Computed values

B4 Ba1 Ni6 (P-3m1) | DFT-r2SCAN | nearest neighbours (B–B): 1.72 Å | nearest neighbours (Ni–B): 2.06 Å | nearest neighbours (Ba–Ni): 3.12 Å
In2 Sr3 Zn2 (C2/m) | DFT-r2SCAN | mean Bader basin volume (Sr): 22.7 Å³ | mean Bader basin volume (Zn): 28.6 Å³ | mean Bader basin volume (In): 46.1 Å³
F6 K1 Pt1 (R-3) | DFT-r2SCAN | width of hyperbolic range: 0.08 eV | mean interband ε2 from 800 to 2500 nm: 0.01
C14H20CuN4O12Zn (P-1) | r2SCAN+rVV10 | electron density of states mass: 9.3 m_e | effective density of conduction states at 300 K: 7.1e+20 per cm³ | distance to the next conduction band of its spin: 0.00 eV | distance to the conduction bottom of the other spin: 0.00 eV | hole density of states mass: 14 m_e | effective density of valence states at 300 K: 1.3e+21 per cm³
Ca1 O3 Sb1 (R3) | DFT-r2SCAN | mean Bader basin volume (Ca): 12.1 Å³ | mean Bader basin volume (Sb): 13.3 Å³ | mean Bader basin volume (O): 14.8 Å³
Ag1 N1 Sc3 (Imma) | DFT-r2SCAN | reflectance (450 nm): 37 % | reflectance (550 nm): 40 % | reflectance (633 nm): 40 % | reflectance (650 nm): 39 %
La4 Mg1 Mo2 O12 (P-1) | r2SCAN+U | net moment: 0.00 μB/atom
Fe3 Ru1 Sc2 (R-3m) | DFT-r2SCAN | permittivity at 633 nm (ε1): -6.8 | permittivity at 633 nm (ε2): 25
B2 Ti2 Zn1 (Cmmm) | DFT-r2SCAN | field gradient Vzz (Ti): -1.53 ×10²¹ V/m² | field gradient's asymmetry (Ti): 0.82 | quadrupole coupling size (Ti): 9.12 MHz | highest NQR line (Ti): 1.81 MHz | field gradient Vzz (Zn): 0.37 ×10²¹ V/m² | field gradient's asymmetry (Zn): 0.06
Au2Bi3 (P21/m) | r2SCAN+rVV10 | energy of formation: 0.04 eV/atom
Cu1 Gd2 O14 S2 Te2 (P-1) | DFT-r2SCAN | electron mass (at 22° from [11−1]): 39 m_e
Bi3 Sr2 (Pnna) | r2SCAN+rVV10 | volume: 35.0 Å³/atom; vs expt.: volume 35.03 Å³/atom (diffraction)
As1 Cu1 Ge1 Hf1 (P4/nmm) | DFT-r2SCAN | energy of formation: -0.56 eV/atom
Os1 Rh1 Sc2 (Fm-3m) | DFT-r2SCAN | energy of formation: -0.74 eV/atom
Fe1 Ir8 (I4/mmm) | DFT-r2SCAN | mean Bader basin volume (Fe): 9.2 Å³ | mean Bader basin volume (Ir): 14.6 Å³
Ag2NiCr3Se8 (R-3m) | DFT-r2SCAN | volume: 21.3 Å³/atom